Calculated properties

NaClO$_{2}$·3H$_{2}$O (P-1, no. 2); r2SCAN+rVV10; average volume per atom 9.9 Å3/atom; vs expt.: volume 10.80 Å³/atom (diffraction)
W$_{4}$CaSr$_{3}$Ba$_{8}$O$_{24}$ (P-1, no. 2); DFT (r2SCAN); average volume per atom 15.6 Å3/atom